| compound | symmetry | case | method | remark | result | experiment |
|---|---|---|---|---|---|---|
| Al₄PSb₂As | No. 25 | at 4 GPa | DFT (PBEsol) | - | longest Al–X distance (X = first-shell neighbor) 2.584 Å; dilatation ΔV/V -5.368 % | - |
| Al4P3N | P-43m | - | PBE+D3 | - | VRH shear modulus G 57.08 GPa; VRH Young's modulus 144.5 GPa; elastic modulus C11 155.4 GPa; elastic modulus C12 76.59 GPa; elastic modulus C44 73.19 GPa | - |
| HfZr₂S₆ | No. 164 | ε_biax = -4.5% in the (0001) plane, all other strains zero | PET-OMat-S+D3(BJ) (machine-learned potential) | - | strain energy per atom 80.88 meV atom⁻¹; mean biaxial stress (tension positive) -17.60 GPa | - |
| ZrRuPBr | No. 25 | - | optB88-vdW | - | mean Fermi speed 5.013 10⁵ m/s | - |
| Mo₃ReS₈ | No. 187 | (0001) in-plane biaxial strain of +1.6% | PBE+D3(BJ) | - | a 3.197 Å; c lattice constant 23.83 Å; mass per unit volume 5.753 g/cm3; mean nearest-neighbour (NN) spacing 2.405 Å; minimum first-shell coordination distance d_min of S 2.391 Å; longest S–X distance (X = first-shell neighbor) 2.411 Å | - |
| Ge₂SSe | No. 31 | strained +3.6% in shear between [100] and [001] | GW (G0W0 from PBE) | - | computed minimum direct energy gap 1.577 eV | unstrained Ge2SSe (alloy, Pnma): smallest direct gap 1.38 eV (polarised absorption and photoreflectance) |
| Pt2Si | Pnma | - | BLYP | - | computed energy band gap 0.00 eV | - |
| SnZnTe₂ | - | 2D slab | r2SCAN meta-GGA | - | me* 0.32 m0 | - |
| MgY₂NiCu | No. 65 | - | DFT-LDA | - | density of states within about 0.2 eV of the Fermi energy 0.713 states/eV per atom | - |
| zinc-blende AlP | F-43m | -2% biaxial strain in the (001) plane | GW (G0W0 from PBE) | - | computed minimum direct energy gap 4.292 eV | unstrained AlP (F-43m): smallest direct gap 3.62 eV |
| fcc lithium metal | - | (111) in-plane biaxial strain of +1% | MS2 | - | mean atomic volume 20.3 Å³ per atom | unstrained Li (Fm-3m): volume 21.35 Å³/atom (diffraction) |
| rock-salt magnesium selenide | - | (111) in-plane biaxial strain of +2.4% | DFT (PBEsol) | - | average high-frequency dielectric constant 6.691; n_avg (long-wavelength limit, mean over directions) 2.587; ne − no -0.006 | unstrained MgSe (rock salt, Fm-3m): electronic permittivity 5.9, refractive index 2.44 (at 589 nm) |
| spinel Sn3N4 | Fd-3m | - | DFT (PBEsol) | - | me* 0.09 m0 | - |
| KTaO₂S | No. 123 | at 5 GPa | DFT (PBE) | - | dilatation ΔV/V -3.414 % | - |
| InGaN₂ | No. 115 | - | PET-OMat-S (machine-learned potential) | without LO-TO splitting | maximum zone-center phonon frequency (no LO-TO splitting) 589 cm-1 | - |
| MgO | P42/mnm | +2% uniaxial strain along [001], other dimensions held | GW (G0W0 from PBEsol) | - | computed minimum direct energy gap 5.520 eV | unstrained MgO (rock salt, Fm-3m): band gap 7.83 eV |
| BaSrHf₂O₆ | No. 123 | +2.4% uniaxial strain parallel to [001] | DFT (PBEsol) | - | a 4.108 Å; c lattice constant 8.447 Å; mass per unit volume 7.898 g/cm3; mean nearest-neighbour (NN) spacing 2.236 Å; minimum first-shell coordination distance d_min of Hf 2.054 Å; longest Hf–X distance (X = first-shell neighbor) 2.144 Å | - |
| MgHgS₂ | No. 115 | - | GW (G0W0 from PBE) | - | computed minimum direct energy gap 1.982 eV | - |
| Li₈S | No. 71 | - | TPSS | - | density of states within about 0.2 eV of the Fermi energy 0.340 states/eV per atom | - |
| WMo3N2 | C2/m | - | SevenNet-l3i5 (machine-learned potential) | - | mean atomic volume 12.2 Å³ per atom | - |
| WSeTe | Pm | +1% biaxial strain in the (001) plane | PBE+D3(BJ) | - | density of states within about 0.4 eV of the Fermi energy 0.309 states/eV per atom; strain energy per atom 2.656 meV atom⁻¹; mean biaxial stress (tension positive) 1.655 GPa | - |
| 6H-SiC | P63mc | started as P63mc | SevenNet-0 (machine-learned potential) | - | mean atomic volume 10.5 Å³ per atom | volume 10.36 Å³/atom (6-layer polytype, diffraction) |
| Fe2PtPd | I4/mmm | - | EAM (force field) | - | lowest zone-center optical phonon frequency (negative if imaginary) 105.0 cm-1 | - |
| CaBe2N2 | P-3m1 | - | rSCAN | - | direction-averaged hole mass mh (harmonic mean) 0.556 m0 | - |